Calculated properties

GLLB-SC predicts that a sheet of r-BN (R3m) (2 layers) has a computed Eg^dir of 7.706 eV. Measurements on BN (hexagonal (h-BN), P63/mmc) find a smallest direct gap of 6.45 eV (film, doped, 300 K, photocurrent excitation spectroscopy).
HSEsol gives CuPt-ordered In0.5Al0.5P (R3m) a computed Eg^dir of 2.402 eV. Measurements on In0.5Al0.5P (alloy, F-43m) find a smallest direct gap of 2.69 eV (film, 5 K).
GGA-PBE predicts that AlGa2NP2(010) (Cm) (3.7 Å film) has a computed Eg^dir of 2.544 eV.
GGA-PBEsol gives LiRbS(100) (P4/nmm) (10.9 Å film) a computed Eg^dir of 2.325 eV.
HSE06+D3(BJ) predicts that ClFLi2(110) (P4/mmm) (11.8 Å film) has a computed Eg^dir of 7.679 eV.
LDA predicts that ordered Sn0.25Ge0.75Se0.5Te0.5 (Cm) has a computed Eg^dir of 0.393 eV.
HSE03 predicts that cuprite (Cu2O) has a computed Eg^dir of 1.795 eV. As measured, Cu2O (Pn-3m) has a band gap of 2.17 eV (0 K).
r2SCAN+D3(BJ) predicts that a 2D sheet of 4H-GaSe (1 layer) has a computed Eg^dir of 2.650 eV. In the lab, GaSe (P63mc) shows a band gap of 3.0 eV (film, 2 layers, 77 K, scanning tunnelling spectroscopy).